Q: What does DFT-r2SCAN give for the (11-20) surface of In3P2As (space group P3m1) (6.3 Å film)?
A: The ionization energy is 5.32 eV.

Experiment gives AlN (P63mc) an ionisation energy of 9.5 eV (air-exposed epitaxial film, unchanged after sputter and anneal, synchrotron ARUPS).
Q: What does HSE06@PBE give for a (10-10)-oriented surface of aluminum nitride (AlN) (5.4 Å film)?
A: The ionization energy is 6.57 eV.

Task: estimate the rVV10 result for a (010)-oriented ordered Hf0.5Ti0.5O2 surface (space group P2_12_12) (7.6 Å film).
Answer: ionization energy 6.63 eV

Q: What does revPBE give for a (100)-oriented Sr2CN2Cl2 surface (space group C2/m) (14.3 Å film)?
A: The ionization energy is 4.40 eV.

Q: What does LAK give for a (11-20)-oriented ordered Cd0.5Hg0.5S surface (space group R3m) (8.3 Å film)?
A: The ionization energy is 6.10 eV.

Task: estimate the DFT-PBE result for the (11-20) surface of TlBiS2 (space group R-3m) (4.1 Å film).
Answer: ionization energy 4.93 eV

Task: estimate the HSE06@PBE result for a (010)-oriented CsCNO surface (space group Pnma) (9.6 Å film).
Answer: ionization energy 6.50 eV

When GaSe (P-6m2) is measured, the ionisation energy is 5.4 eV (ultraviolet photoemission in ultrahigh vacuum).
Task: estimate the HSE06@PBE result for a sheet of β-GaSe (space group P63/mmc) (3 layers).
Answer: ionization energy 5.74 eV